WVC2 (P-4m2) was studied in MACE-MPA-0 (machine-learned potential), where its lowest optical phonon at the zone centre (negative if imaginary) equals 106.2 cm⁻¹.
Within MS2, ordered InP0.75Sb0.25 (P-43m) is found to have a formation energy of -0.14 eV/atom.
AlBPSb (P3m1) (+0.8% uniaxial strain along [0001]) was studied in r²SCAN, where its energy relative to the unstrained cell equals 0.857 meV/atom and its uniaxial stress, positive in tension equals 1.773 GPa.
Within GGA-PBEsol, B11 ZrAg is found to have an elastic constant C13 of 100.3 GPa, an elastic constant C33 of 163.2 GPa, an elastic constant C44 of 77.78 GPa, a Poisson's ratio (Hill average) of 0.308, a longitudinal speed of sound in a polycrystal of 4.752 km/s and a transverse speed of sound in a polycrystal of 2.502 km/s.
Within PBEsol on HSE06 bands with spin–orbit coupling, B2AsSb (P-4m2) (remark: doubtful) is found to have a hole mobility at 300 K (along c) of 2821 cm²/(V s), a hole mobility at 300 K (in the strained plane, on average) of 2789 cm²/(V s) and a hole mobility at 300 K (normal to the strained plane) of 2756 cm²/(V s).
AlBNP (P3m1) was studied in GW (G0W0 from PBE), where its calculated smallest direct gap equals 2.366 eV.
RbSe2 (I4/mmm) was studied in r²SCAN, where its density of states within about 0.2 eV of the Fermi level equals 0.993 states/eV per atom, its mean Fermi velocity equals 2.905 10⁵ m/s, its Drude plasma energy (mean over directions) equals 2.875 eV, its Drude plasma energy (in the basal plane) equals 1.996 eV, its Drude plasma energy (along c) equals 4.103 eV and its resistivity times mean free path, ρλ (mean over directions) equals 19.98 10⁻¹⁶ Ω m².
Within PET-OMAD-S (machine-learned potential), BPS4 (I-4) is found to have a shear modulus (Hill average) of 31.23 GPa, a Young's modulus (Hill average) of 75.41 GPa, an elastic constant C11 of 90.12 GPa, an elastic constant C12 of 7.53 GPa, an elastic constant C13 of 30.07 GPa and an elastic constant C33 of 70.76 GPa.
HfWC (P3m1) was studied in r²SCAN, where its elastic Debye temperature equals 406.9 K.
Experiment gives CaAl2 (Fd-3m) a bulk modulus of 47 GPa. C15 CaAl2 was studied in GGA-PBEsol, where its bulk modulus equals 59 GPa.
Experimentally, TiCoSb (half-Heusler, F-43m) has a thermal conductivity of 25 W/(m K) (323 K, undoped). Experimentally, unstrained TiCoSb (F-43m) has a thermal conductivity of 12 W/(m K) (300 K). Experimentally, unstrained TiCoSb (half-Heusler, F-43m) has a thermal conductivity of 8.07 W/(m K) (300 K, lattice part, electronic part subtracted by Wiedemann-Franz law). Within GGA-PBEsol, half-Heusler TiCoSb (ε_biax = -1.2% in the (001) plane) is found to have a lowest optical phonon at the zone centre (negative if imaginary) of 233.2 cm⁻¹, a mean lattice thermal conductivity at 300 K of 26.59 W/(m K), a lattice thermal conductivity across the c axis at 300 K of 27.07 W/(m K), a lattice thermal conductivity along the c axis at 300 K of 25.65 W/(m K) and a mean lattice thermal conductivity at 300 K with a single isotope of each element of 27.25 W/(m K).
AlBN2 (P-4m2) was studied in GGA-PBEsol, where its electron effective mass equals 0.41 m_e.